Simulation summary

DFT (r2SCAN) gives TiV3 (space group P4/nmm) a mean atomic volume of 14.3 Å³/atom.

DFT (PBEsol) gives monoclinic LiSePS (space group No. 6) a RI at 193 nm of 2.334 and an absorption index k at 193 nm of 2.003.

DFT (PBEsol) gives tetragonal NiPt2Zn (space group No. 123) a formation energy per atom of -0.30 eV atom⁻¹.

DFT (PBEsol) predicts that tetragonal Sc4Ru2LiCu (space group No. 129) ((2+2) SL) has a compression modulus of 110 GPa.

AM05 predicts that rutile (TiO2) has a mean atomic volume of 10.4 Å³/atom. When it is measured, the volume is 10.41 Å³/atom (diffraction).

DFT (PBEsol) gives tetragonal Cr4Ga (space group No. 87) (remark: doubtful: two programs disagree under PBEsol) an absorption index k at 589 nm of 4.082.

DFT (PBEsol) predicts that tetragonal Yb2PdPtSb2 (space group No. 115) ((1+1) SL) has an electronic density of states near the Fermi level (within about 0.4 eV) of 5.420 states/eV per atom, a GH of 37.19 GPa, an aggregate Young's modulus Y (VRH) of 98.23 GPa, a Poisson's ratio (Voigt–Reuss–Hill average) of 0.321, a polycrystalline longitudinal sound velocity of 3.629 km/s and a polycrystalline shear wave velocity of 1.865 km/s.

SevenNet-l3i5 (machine-learned potential) gives monoclinic Hf3Zr3Pt4Ni2 (space group No. 6) ((1+1) SL) a mean atomic volume of 18.3 Å³/atom.